Lattice constant c: theory against experiment

PX-phase PbTiO3. Calculations give 3.771 Å with PBEsol, 3.79 Å with r²SCAN and 3.797 Å with PBE. Measurements give 3.82 Å (293 K, diffraction).

ThNI (P4/nmm). Calculations give 9.315 Å with r²SCAN+D3(BJ) and 9.211 Å with rev-vdW-DF2. Measurements give 9.242 Å (PbFCl type).

Ti3C2Sn MAX phase (P63/mmc). Calculations give 18.68 Å with r²SCAN and 18.52 Å with PBEsol. In the lab it is 18.65 Å (polycrystal, X-ray diffraction).

EuMg2Bi2 (P-3m1). Calculations give 7.643 Å with PBEsol. Experiment gives 7.848 Å (trigonal CaAl2Si2-type, 300 K, powder XRD).

DyFe4Si2 (P42/mnm). Calculations give 3.706 Å with PBEsol. Experiment gives 3.78 Å (single crystal, single-crystal X-ray diffraction).

NdNiO2 (P4/mmm). Calculations give 3.22 Å with PBEsol. Measurements give 3.281 Å (diffraction) and 3.279 Å (infinite-layer tetragonal, 300 K, powder XRD).

Ba3Sc2Cu2O5Se2 (I4/mmm). Calculations give 27.91 Å with HSE06. Experiment gives 27.713 Å (layered 32522 type, powder XRD).

DyTlSe2 (R-3m). Calculations give 22.66 Å with PBEsol. In the lab it is 23.13 Å (α-NaFeO2 type) and 23.08 Å (α-NaFeO2 type).